First-principles data

compound, symmetry, system, theory, remark, result, expt.
KH3N3C3O3Cl, No. 160, -, PBEsol, doubtful: it relaxed to a cell whose proportions differ from the given one's by over 8%, single-crystal elastic constant C44 0.30 GPa, -
SiGe7, No. 115, uniaxial strain ε = -1% along [110], HISS, -, cell volume per atom 22.0 A^3/atom, -
TiMn2Ga, No. 225, biaxially strained by +2.4% in the (001) plane, PBEsol, doubtful, density of states within about 0.2 eV of the Fermi energy 0.552 states/eV per atom; avg. Fermi velocity vF 1.904 10⁵ m/s; spin polarisation in the vicinity of the Fermi level -81.53 %; maximum spin magnetic moment on a single atom 1.797 μB; strain energy 11.53 meV per atom; average in-plane stress (tensile positive) 6.188 GPa, -
Ba2N2Te, C2/m, -, HISS, without LO-TO splitting, highest Γ-point phonon frequency 1660 cm⁻¹, -
Ba2La4S7O, No. 160, -, PBEsol, -, average ε∞ 5.114; orientationally averaged refractive index in the long-wavelength limit 2.261; linear birefringence (e-ray index minus o-ray index) 0.028, -
AgAlSe2O8, No. 12, -, PBEsol, -, "Voigt–Reuss–Hill shear modulus 24.61 GPa; Young's modulus (Voigt–Reuss–Hill average) 62.48 GPa; Poisson's ratio νH in the Hill approximation 0.269; speed of sound (longitudinal, polycrystalline) 4.196 km s⁻¹; polycrystalline shear wave velocity 2.357 km s⁻¹", -
Sr3Hg2Mg2P4, P-3m1, -, r2SCAN, -, density of states within about 0.4 eV of the Fermi energy 0.328 states/eV per atom, -
Ba2GaTaO6, No. 225, -, LDA, -, CBM effective mass 1.05 m₀, -
Nb3Te2, No. 139, biaxially strained by -2% in the (001) plane, HSE06+D3(BJ), -, density of states within about 0.2 eV of the Fermi energy 0.441 states/eV per atom; strain energy 17.43 meV per atom; average in-plane stress (tensile positive) -6.399 GPa, -
Ba2CdTe2F2, No. 115, -, SevenNet-0 (machine-learned potential), -, Voigt–Reuss–Hill shear modulus 13.07 GPa; Young's modulus (Voigt–Reuss–Hill average) 34.79 GPa; single-crystal elastic constant C11 57.80 GPa; single-crystal elastic constant C12 23.85 GPa; single-crystal elastic constant C13 26.70 GPa; single-crystal elastic constant C33 41.45 GPa, -
B5PAs2Sb2, No. 44, -, PBEsol, doubtful, CBM effective mass 0.35 m₀, -
Y2ZrInN, No. 123, -, r2SCAN+rVV10, -, density of states within about 0.2 eV of the Fermi energy 0.576 states/eV per atom, -
Rb2MgZnF6, No. 225, -, r2SCAN, -, CBM effective mass 0.51 m₀, -
2-manganese tetraphosphide, No. 2, biaxially strained by +1% in the (010) plane, PBEsol, -, cell volume per atom 14.4 A^3/atom, unstrained MnP4 (P-1): volume 14.61 Å³/atom (diffraction)
Ti3Mo2, R-3m, +1% biaxial strain in the (0001) plane, PBEsol, -, cell volume per atom 15.9 A^3/atom, -
Mg3Te2S, No. 9, at 1 gigapascals, r2SCAN, -, cell length a 7.520 angstrom; b-axis length 13.06 angstrom; cell parameter along the c axis 7.485 angstrom; density 3.444 g/cm^3; average nearest-neighbor distance 2.560 angstrom; min. Te–1NN distance 2.758 angstrom, -
SnAs2S2Te2, No. 160, -, r2SCAN-L, doubtful: it includes the strain energy of another functional's geometry, formation energy per atom -0.05 eV/atom, -
α-tin, No. 227, -, PBEsol, without LO-TO splitting, highest Γ-point phonon frequency 182 cm⁻¹, "Sn (alpha (diamond cubic), Fd-3m): highest zone-centre phonon 196.7 cm⁻¹ (film, 300 K, Raman mapping)"
LaHTeSe, No. 6, -, PBEsol, -, cell length a 6.018 angstrom; b-axis length 4.645 angstrom; cell parameter along the c axis 7.491 angstrom; density 5.498 g/cm^3; average nearest-neighbor distance 2.285 angstrom; lattice parameter β (conventional cell) 92.02 degrees, -
PrIrSi, No. 129, -, r2SCAN, doubtful: it relaxed to a cell whose proportions differ from the given one's by over 8%, cell volume per atom 21.2 A^3/atom, -
CdHgZn3S5, No. 44, -, r2SCAN, -, wavenumber of the lowest-lying optical phonon at the Brillouin zone centre (negative if imaginary) 27.04 cm⁻¹; isotropic average of the lattice thermal conductivity tensor at 300 K 2.963 W/(m K); average lattice thermal conductivity of the isotopically pure crystal at 300 K 3.062 W/(m K), -
VTiB2, Amm2, at 10 GPa, r2SCAN, -, cell volume per atom 9.4 A^3/atom, -
SnWSe2Te2, No. 156, -, HSE06, doubtful: it includes the strain energy of another functional's geometry, formation energy per atom -0.10 eV/atom, -
LaNbO4, Cmc21, -, HSE06, -, calculated lowest direct bandgap 4.775 eV, "LaNbO4 (C2/c): optical gap 4.35 eV (from a fit that allows for excitons, at an unstated temperature, by diffuse reflectance, on a powder)"
K4Ta3NbO12, No. 229, -, LDA, -, formation energy per atom -3.00 eV/atom, -
YIr, No. 194, lattice parameters set to LaIr values, HISS, -, avg. Fermi velocity vF 3.665 10⁵ m/s, -
SrYCuSe3, No. 63, -, DD-r2SCANH, -, calculated lowest direct bandgap 2.514 eV, -
CuZnAl4, No. 141, -, BEEF-vdW, -, density of states within about 0.4 eV of the Fermi energy 0.290 states/eV per atom, -
Ru2ZnAl3, No. 65, lattice parameters set to Ru2AuAl3 values, HSE06, -, density of states within about 0.2 eV of the Fermi energy 0.264 states/eV per atom, -
TiMoRu3Co3, P4mm, -, PBEsol, -, resistivity ρ at 300 K 30.4 micro-ohm cm, -
rock salt aluminum nitride, -, biaxially strained by +1% in the (001) plane, vdW-DF3-opt1, -, strain energy 2.414 meV per atom; average in-plane stress (tensile positive) 4.621 GPa, -
ZnGa4P4S, No. 160, -, r2SCAN+D3(BJ)-ATM, -, average ε∞ 8.531; orientationally averaged refractive index in the long-wavelength limit 2.921, -